Compound & Space group & Case & Functional & Remark & Calculated minimum direct energy gap [eV] & experimental value \\
\hline
cubic MgZnAl4O8 & No. 216 & +1.2% biaxial strain parallel to (001) & HSE06@PBE & - & 6.030 & - \\
tetragonal aluminium vanadate & No. 119 & +1% biaxial strain parallel to (100) & GW (G0W0 from PBE) & - & 1.791 & - \\
monoclinic Hf3SiO8 & No. 10 & P = 3 GPa & PBE & - & 2.973 & - \\
ScInYGaN4 & P2/m & +1.6% uniaxial strain along [100], other dimensions held & WC & - & 0.193 & - \\
CuPt-ordered InGaP2 & R3m & +3% biaxial strain in the (0001) plane & HSE06@PBE & - & 1.029 & unstrained Ga0.5In0.5P (CuPt-ordered, R3m): band gap = 1.85 eV (298 K, ordered alloy, smallest gap observed) \\
α-zirconium nitride bromide & - & - & PBE0@PBE & - & 3.760 & - \\
monoclinic In2GaAlO6 & No. 8 & shear strain of +2.25% between the [100] and [010] directions & optB88-vdW & - & 1.176 & - \\
cubic rubidium germanium iodide & - & - & LDA & doubtful: the gap is so narrow that the bands may be crossed or inverted & 0.143 & - \\
WMoTe4 & P-3m1 & - & AM05 & - & 0.911 & - \\
tetragonal Sc3Ga2N5 & No. 139 & lattice fixed to that of Sc3In2N5 & HSE06+D3(BJ)-ATM & - & 1.510 & - \\
tetragonal titanium orthosilicate & No. 82 & lattice fixed to that of SnSiO4 & r²SCAN & - & 4.821 & - \\
perovskite barium zirconium sulfide & No. 62 & - & PBE & - & 0.986 & band gap = 1.78 eV (powder, diffuse reflectance) \\
tetragonal MgCd2Se3 & No. 119 & - & HSE06@PBE & - & 1.876 & - \\
M'-lutetium tantalate & No. 13 & -1% [010] uniaxial strain & HSE06@PBE & - & 6.295 & - \\
monoclinic Cd3ZnTe4 & No. 8 & - & HSE06@PBE & - & 1.445 & - \\
rhombohedral perovskite LAO & - & -1% biaxial strain parallel to (0001) & r2SCAN0 & - & 6.636 & unstrained LaAlO3 (rhombohedral perovskite, R-3c): band gap = 5.5 eV (single crystal, 300 K, VUV optical absorption) \\